Calculated properties

- cubic Mn7Pd (space group Fm-3m): hybrid DFT (HSE06) (remark: doubtful) formation enthalpy 0.06 eV/atom
- PtPbF6 (space group R-3), on the lattice of PdPbF6: r2SCAN+rVV10 theoretical direct gap Eg,dir 2.969 eV
- rhombohedral Ti3Te2Se (space group R32): DFT (r2SCAN) formation enthalpy -0.86 eV/atom
- cubic CuPdCa2 (space group Fm-3m): DFT (PBEsol) Debye temperature derived from elastic moduli 271.2 K
- hexagonal cuprous cyanide (space group P6mm): RPA@r2SCAN formation enthalpy 0.34 eV/atom [lab value: CuCN (phase not stated): formation enthalpy = 96.2 kJ/mol (298 K)]
- YCu3As2 (space group P-3m1), on the lattice of YCu3P2: PET-OMAD-S (machine-learned potential) (remark: without LO-TO splitting) highest Γ-point phonon frequency 267 1/cm
- Ag3SeF (space group R3): SevenNet-0 (machine-learned potential) volume 21.4 Å^3/atom
- trigonal Ga2Pt2CaSr (space group P-3m1): DFT (PBEsol) (remark: without LO-TO splitting) highest Γ-point phonon frequency 217 1/cm
- orthorhombic CdPbO2 (space group Pnma), at 8 GPa: DFT (r2SCAN) (remark: doubtful: two programs disagree under PBEsol) a-axis lattice constant 5.740 Å
- monoclinic NiCuGe3O8 (space group Cm), -2.25% biaxial strain in the (100) plane: r2SCAN+rVV10 maximum local spin moment 1.671 μB, strain energy 14.86 meV per atom, average in-plane normal stress (+ tensile, − compressive) -10.66 GPa
- orthorhombic strontium monosilicide (space group Pnma): DFT (PBEsol) ρ(300 K) 38.0 micro-ohm cm
- trigonal Ti3ScSb2P2 (space group P3m1): DFT (r2SCAN) volume 18.9 Å^3/atom
- tetragonal Sn2CaS3 (space group I4/mmm): hybrid DFT (HSE06) theoretical energy gap 0.58 eV
- monoclinic SnLa4Ge3 (space group Cm), -2% biaxial strain in the (010) plane: DFT (PBEsol) (remark: without LO-TO splitting) highest Γ-point phonon frequency 178 1/cm
- tetragonal SnHf3O8 (space group I-42m), +3.6% biaxial strain in the (001) plane, other dimensions held: DFT (r2SCAN) average nearest-neighbor distance ⟨dNN⟩ 2.067 Å, shortest bond length from Hf to its first coordination sphere 2.100 Å
- TaCo2Al (space group Fm-3m), -2.25% uniaxial strain along [110], other dimensions held: TPSS net magnetization 0.50 μB per atom [lab value: unstrained TaCo2Al (L2_1, Fm-3m): saturation moment per atom = 0.375 μB]
- rhombohedral Sn2Ag2AuSb (space group R-3m): PET-OMAD-S (machine-learned potential) formation enthalpy 0.18 eV/atom
- LaNbO4 (space group P2/c): DFT (PBEsol) bulk modulus B 147 GPa [lab value: LaNbO4 (C2/c): bulk modulus = 111 GPa (high-pressure study to 3.3 GPa)]
- monoclinic Pb4Rb3CsBr12 (space group Pm): DFT (PBEsol) polycrystalline longitudinal elastic wave velocity vl 2.223 km s⁻¹, speed of sound (shear waves, polycrystal) 1.184 km s⁻¹, Debye temperature derived from elastic moduli 120.2 K
- orthorhombic MoNb (space group Cmmm): DFT (PBEsol) formation enthalpy -0.08 eV/atom
- tetragonal Al5AuLa (space group P4/mmm): PET-OMAD-S (machine-learned potential) bulk modulus B 82 GPa
- rhombohedral Hg2Cd2MgTe5 (space group R3m): AM05 (remark: doubtful: the gap is so narrow that the bands may be crossed or inverted) theoretical energy gap 0.10 eV
- tetragonal Co2IrNb (space group P4/mmm): HSEsol C13 199.1 GPa, C33 485.8 GPa, C44 220.6 GPa, νH 0.248, polycrystalline longitudinal elastic wave velocity vl 6.453 km s⁻¹, speed of sound (shear waves, polycrystal) 3.734 km s⁻¹
- Ag6Si (space group C2/m): MACE-MPA-0 (machine-learned potential) volume 17.4 Å^3/atom